Calculated properties

When a 2D sheet of C is calculated with r²SCAN (remark: doubtful), the workfunction is 4.27 eV.

When scheelite-type NaReO$_4$ is calculated with HSE06@PBE, the calculated E$_g$ (direct) is 5.157 eV.

When PdAu$_4$ (space group C2/m, No. 12) ((010) in-plane biaxial strain of +3%) is calculated with PBEsol, the volume per atom is 16.8 Å^3/atom.

We ran PBEsol on Li$_2$AgNbO$_4$ (space group P$\bar{6}$m2, No. 187) (under 4 GPa pressure) and found that its near-Fermi-level density of states (DOS, window half-width ≈ 0.2 eV) is 0.183 states/eV per atom.

We ran PBEsol+D3(BJ) on InGaAsBi (space group P3m1, No. 156) (remark: doubtful) and found that its near-Fermi-level density of states (DOS, window half-width ≈ 0.2 eV) is 0.224 states/eV per atom.

When Li2TaNbO6 (space group R-3) (-3% uniaxial strain along [11-20]) is calculated with PBEsol, the E$_{strained}$ − E$_{unstrained}$ is 6.986 meV atom⁻¹ and the uniaxial normal stress (compression negative) is -6.662 GPa.

When Sr2HfTiO6 (space group I4/m) is calculated with MACE-MPA-0+D3(BJ) (machine-learned potential), the volume per atom is 12.8 Å^3/atom.

We ran PBE on CrMnGe (space group Ima2, No. 46) and found that its volume per atom is 13.5 Å^3/atom.

We ran revPBE on InCuO (space group Aem2, No. 39) (uniaxial [100] strain of -2%) and found that its volume per atom is 18.5 Å^3/atom.

We ran PET-OMat-S+D3(BJ) (machine-learned potential) on GaNbC$_2$ (space group P6$_3$mc, No. 186) (remark: without LO-TO splitting) and found that its maximum zone-center phonon frequency (no LO-TO splitting) is 787 1/cm.

When CaZrO$_2$Se (space group Amm2, No. 38) is calculated with PBE, the calculated band gap E$_g$ is 1.87 eV.

We ran r2SCAN+D3(BJ) on InGaBi$_2$ (space group R3m, No. 160) (using the InGaSb$_2$ cell parameters) and found that its near-Fermi-level density of states (DOS, window half-width ≈ 0.2 eV) is 0.073 states/eV per atom.

We ran PBEsol+D3(BJ) on Mg2SnGeO6 (space group R3) and found that its calculated E$_g$ (direct) is 3.457 eV.

When BaAl$_2$ZrO$_6$ (space group P4/mmm, No. 123) is calculated with PBE, the volume per atom is 10.8 Å^3/atom.

When La2TiGaO6 (space group P4/mmm) is calculated with PET-OMat-S (machine-learned potential), the Voigt–Reuss–Hill shear modulus is 73.39 GPa, the Young's modulus (Voigt–Reuss–Hill average) is 193.1 GPa, the elastic stiffness constant C$_{11}$ is 304.9 GPa, the elastic stiffness constant C$_{12}$ is 107.3 GPa, the elastic stiffness constant C$_{13}$ is 114.5 GPa and the elastic stiffness constant C$_{33}$ is 288.4 GPa.

We ran PBE on InGa$_2$N$_3$ (space group Cm, No. 8) (+2% (100) biaxial strain, out-of-plane dimension fixed) and found that its calculated E$_g$ (direct) is 0.417 eV.

Experiment gives KNO3 (Pnma) a = 6.431 Å (on the paper's own axes) and a density of 2.109 g/cm³ (specific gravity). We ran LDA on KNO$_3$ phase IV (space group Pnma, No. 62) and found that its cell length a is 5.880 angstrom, its cell length b is 5.263 angstrom, its c is 8.926 angstrom, its theoretical density is 2.431 g/cm3, its avg. NN distance r$_{NN}$ is 1.540 angstrom and its shortest O–X distance (X in the first shell) is 1.252 angstrom.

We ran rev-vdW-DF2 on NbSnS$_4$ (space group P$\bar{6}$m2, No. 187) and found that its theoretical density is 4.556 g/cm3, its avg. NN distance r$_{NN}$ is 2.549 angstrom, its cell length a is 3.462 angstrom, its c is 11.94 angstrom and its ⟨d$_{NN}$⟩ (Sn site, 6-fold coordination) is 2.588 angstrom.

When NbMoN$_2$ (space group Pmm2, No. 25) is calculated with PBEsol, the near-Fermi-level density of states (DOS, window half-width ≈ 0.2 eV) is 0.388 states/eV per atom and the mean Fermi velocity ⟨v$_F$⟩ is 4.582 10⁵ m/s.

When Sn$_4$S$_5$Se$_3$ (space group Pm, No. 6) is calculated with PBE+D3(BJ), the theoretical density is 5.091 g/cm3, the avg. NN distance r$_{NN}$ is 2.621 angstrom, the cell length a is 6.456 angstrom, the cell length b is 3.734 angstrom, the c is 11.80 angstrom and the conventional unit-cell parameter β is 90.25 deg.

When TaNbC$_2$ (space group R$\bar{3}$m, No. 166) (under 6 GPa pressure) is calculated with PET-OMat-S (machine-learned potential) (remark: without LO-TO splitting), the maximum zone-center phonon frequency (no LO-TO splitting) is 669 1/cm.

When KCrAs$_2$O$_7$ (space group C2, No. 5) ((001) in-plane biaxial strain of -4.5%) is calculated with PBEsol (remark: doubtful: the cells may differ in a second way, such as a distortion that only some of them made, so their differences needn't come from the stated change), the volume per atom is 17.1 Å^3/atom.

We ran MACE-MPA-0 (machine-learned potential) on BiRuO$_3$ (space group R3c, No. 161) (uniaxial [0001] strain of +2.4%) and found that its E$_{strained}$ − E$_{unstrained}$ is 1.553 meV atom⁻¹ and its uniaxial normal stress (compression negative) is 1.608 GPa.

When Mo$_2$SeTe$_3$ (space group P$\bar{6}$m2, No. 187) is calculated with LDA (remark: doubtful: it includes the strain energy of another functional's geometry), the E$_{form}$ is -0.31 eV per atom.

We ran PBE+D3(BJ) on Hf$_2$Se$_3$Te (space group Cm, No. 8) (P3m1 configuration) and found that its volume per atom is 25.3 Å^3/atom.

Measurements on unstrained CuGaO2 (delafossite) find an optical gap of 3.6 eV (direct absorption edge). We ran AM05 on 2H delafossite CuGaO$_2$ ((0001) in-plane biaxial strain of +1%) and found that its calculated band gap E$_g$ is 0.90 eV.

When TaZrTi$_2$Si$_8$ (space group Amm2, No. 38) is calculated with r²SCAN, the E$_{form}$ is -0.50 eV per atom.

Experimentally, BeBr2 (Ibam) has a highest zone-centre phonon of 585 cm⁻¹ (powder, Raman spectroscopy). When BeBr2 (space group P3121) is calculated with SevenNet-l3i5 (machine-learned potential) (remark: without LO-TO splitting), the maximum zone-center phonon frequency (no LO-TO splitting) is 558 1/cm.

When RuO2 (space group P42/mnm) (+2% biaxial strain in the (001) plane) is calculated with PET-OMAD-S (machine-learned potential), the E$_{strained}$ − E$_{unstrained}$ is 9.983 meV atom⁻¹ and the ⟨σ$_∥$⟩ (tension positive) is 7.715 GPa.

When VNbC$_2$ (space group P$\bar{6}$m2, No. 187) is calculated with PBE (remark: without LO-TO splitting), the maximum zone-center phonon frequency (no LO-TO splitting) is 743 1/cm.

In the lab, Si0.5Ge0.5 (alloy, amorphous) shows an optical gap of 1.45 eV (film, hydrogenated a-Si,Ge:H, about 50 at.% Ge, glow discharge, Tauc plot). We ran PBE0 on SiGe (space group P$\bar{6}$m2, No. 187) (+1.6% (0001) biaxial strain, out-of-plane dimension fixed) and found that its calculated band gap E$_g$ is 1.55 eV.

When InAl$_2$GaN$_3$Sb (space group P1, No. 1) is calculated with r²SCAN, the volume per atom is 15.6 Å^3/atom.